Simulation summary

r2SCAN gives TiCuGa2 (Cmcm) a formation energy from the elements of -0.30 eV atom⁻¹.

r2SCAN gives Pb₂CdSnTe₄ (Cccm, no. 66) (+1.6% uniaxial deformation along [100]) a mean atomic volume of 32.7 A^3/atom.

PBEsol gives AuBi (P6₃/mmc, no. 194) a formation energy from the elements of -0.06 eV atom⁻¹.

PBEsol predicts that Au2InGaTe4 (I-42m) has a calculated density of 7.272 g cm⁻³, an average distance from each atom to its closest neighbor of 2.696 Å, a lattice constant a of 6.303 Å, a unit-cell parameter c of 12.52 Å and a mean distance between the gold site and the 4 closest atoms of 2.695 Å.

PBEsol gives Ba2CaAs2 (Ibam) a harmonic mean of the directional hole effective masses of 0.277 mₑ.

PBEsol predicts that Cs2CuTlF6 (Fm-3m) (remark: doubtful) has a mean atomic volume of 17.0 A^3/atom.

MACE-MPA-0 (machine-learned potential) gives MoMn₃Se₄ (P4̄3m, no. 215) a longitudinal wave velocity of the polycrystalline aggregate of 2.301 km/s, a vt (polycrystal) of 1.148 km/s and a θD from the mean sound velocity of 135.1 K.

PBEsol+U predicts that cesium manganese iodide (CsMnI₃) (Pm3̄m, no. 221) has a largest single-site spin moment (m_max) of 4.593 Bohr magnetons. In experiments on CsMnI3 (P63/mmc), the ordered moment is 3.7 μB (powder, for Mn, neutron diffraction).